Simulation summary

## Co3VAsO8 (C2/m)
PBE+U results
cell parameter a: 11.62 Å
b-axis lattice constant: 6.087 Å
lattice parameter c: 8.337 Å
conventional unit-cell parameter β: 90.00 °

## EuAu3In3 (Pmmn)
PBE+U results
cell parameter a: 4.596 Å
b-axis lattice constant: 7.899 Å
lattice parameter c: 9.331 Å
expt.: a = 4.542 Å (X-ray diffraction, on the paper's own axes)

## HfZrVN3 (P3m1)
GGA-PBE results
remark: doubtful
cell parameter a: 3.163 Å
lattice parameter c: 7.546 Å
mass per unit volume: 9.211 g/cm3
average distance from each atom to its closest neighbor: 2.188 Å

## YSc2Ga3N6 (P3m1), at 3 GPa
GGA-PBEsol results
cell parameter a: 3.137 Å
lattice parameter c: 15.01 Å
mass per unit volume: 6.127 g/cm3
average distance from each atom to its closest neighbor: 2.181 Å
distance from scandium to the closest atom in its first coordination shell: 2.200 Å
d_max from Sc to its first coordination shell: 2.230 Å